DFT results

With PET-OMAD-S (machine-learned potential), we obtain for a neutral Li vacancy (next to 4 In and 4 Li) in Li2AgIn [F-43m] (32-atom supercell, referenced to the pure elements) a formation energy of 0.88 eV.

With rev-vdW-DF2, we obtain for orthorhombic germanium monosulfide [Pnma] a lattice constant a of 10.55 Å, a lattice constant b of 3.668 Å, a lattice constant c of 4.308 Å, a density of 4.173 g/cm³, a mean distance to the nearest neighbour of 2.455 Å and a mean spacing of the layers of 5.273 Å. As measured, GeS (Pnma) has a = 10.494, b = 3.642, c = 4.305 Å (orthorhombic layered, single crystal, 300 K, single-crystal XRD, on the paper's own axes) and a density of 4.24 g/cm³ (single crystal, 298 K).

Calculations on a neutral In-on-Al antisite (site 2 of 2) in In2AlN3 [P3m1] (36-atom supercell, referenced to the pure elements) with MACE-MPA-0 (machine-learned potential) yield a formation energy of 2.24 eV.

With PBE+D3(BJ), we obtain for a free-standing 2D crystal of VSSe [P63mc] (2L) a cleavage energy of 0.60 J/m².

With optB88-vdW, we obtain for a substitutional Al impurity at the Ir site in iridium ditelluride [C2/m] (25% Al-doped, under +0.75% (11-20) epitaxial strain) a density of states within about 0.4 eV of the Fermi level of 0.543 states/eV per atom.

Calculations on a (010) slab of tantala [Pmmn] (thickness t = 19.5 Å) with HSE06@PBE yield a theoretical band gap of 2.78 eV. When bulk Ta2O5 (phase not stated) is measured, the band gap is 4.0 eV (approximate).

Calculations on a substitutional vanadium impurity at the Ti site (next to 4 Mo, 6 Si and 2 Ti) in Ti2WMoSi4 [Pmm2] (1 out of 8) with PET-OMat-S (machine-learned potential) yield a substitution energy of 0.54 eV.

Calculations on a free-standing 2D crystal of alpha-germanium monoselenide [Pnma] (3L) with PBE0@PBE yield a theoretical band gap of 2.02 eV. When GeSe (Pnma) is measured, the band gap is 1.26 eV (nanostructure, 4 layers, diffuse reflectance).

With GGA-PBEsol, we obtain for the (10-10) surface of 4H-SiC [P63mc] (5.3 Å film, hydrogen-capped) a distance between the film's outermost nuclei other than H of 4.419 Å and a shortest distance between two atoms other than H of 1.878 Å.

With MACE-MPA-0+D3(BJ) (machine-learned potential), we obtain for a neutral In-on-Al antisite (site 3 of 3) in InGa2Al3N6 [Cm] (36-atom supercell, referenced to the pure elements) a formation energy of 3.28 eV.

With PET-OMAD-S (machine-learned potential), we obtain for WMoGeSi3 [Amm2] a formation energy of -0.41 eV per atom.

Calculations on PtPdSi2 [Pmc21] with GGA-PBEsol yield a formation energy of -0.68 eV per atom.